First-principles data

DFT-PBEsol predicts that monoclinic MgSnP2O8 in #12 (under biaxial strain of -1.5% in the (100) plane, other dimensions fixed) has a strain energy per atom of 4.191 meV atom⁻¹ and an average in-plane stress (tensile positive) of -4.062 GPa.

rev-vdW-DF2 predicts that hexagonal TaSnSe2 in #187 (under uniaxial strain of -1.5% in the [1-100] direction) has a calculated E_g of 0.00 eV.

DFT-PBEsol predicts that SnGeS2 in Cm has a frequency of the lowest Γ-point optical mode (negative values denote imaginary frequencies) of 55.82 cm⁻¹.

DFT-HSE06 predicts that HfV3P2 in I4mm (remark: without LO-TO splitting) has a highest optical phonon frequency at Γ of 445 cm⁻¹.

MS1 predicts that hexagonal SnZnSeTe in #186 has a directional harmonic mean hole mass ⟨1/m_h*⟩⁻¹ of 0.250 m_e.

DFT-r2SCAN gives V4CrFe in P4/mmm a DOS within ~0.2 eV of E_F of 0.631 states/eV per atom.

DFT-r2SCAN gives wurtzite BeSe ((11-20)-plane biaxial strain: +1.5%) a lattice constant a of 3.678 Å, a cell length c of 6.100 Å, a ρ_calc of 4.134 g/cm^3, a mean nearest-neighbor separation of 2.244 Å, a shortest bond length from Se to its first coordination sphere of 2.244 Å and a largest Se–ligand distance in the first coordination shell of 2.276 Å. Measurements on unstrained BeSe (sphalerite, F-43m) find a density of 4.315 g/cm³.

DD-RSH-CAM predicts that Zn5SSe4 in R3m (+2.4% biaxial strain in the (11-20) plane) has a calculated minimum direct band gap of 2.587 eV. Measurements on ZnS0.2Se0.8 (P63mc) find a band gap of 2.84 eV (nanostructure, UV-vis absorption edge).

DFT-PBEsol predicts that monoclinic ordered Ba0.2Ca0.8O in #12 has a mean atomic volume of 15.0 Å³/atom.

DFT-HSE06 gives hexagonal delafossite YCuO2 ((10-10)-plane biaxial strain: +0.8%) a calculated minimum direct band gap of 4.117 eV.

DFT-PBEsol gives orthorhombic LaFeMnSi2 in #22 a lattice constant a of 5.609 Å, a b of 5.607 Å, a cell length c of 10.29 Å, a ρ_calc of 6.280 g/cm^3, a mean nearest-neighbor separation of 2.483 Å and an average distance between Mn and its 4 nearest neighbours of 2.325 Å.

r²SCAN+D3(BJ) predicts that triclinic PdSe2Br2Cl4 in #2 (under an applied pressure of 2 GPa) has a frequency of the lowest Γ-point optical mode (negative values denote imaginary frequencies) of 47.96 cm⁻¹.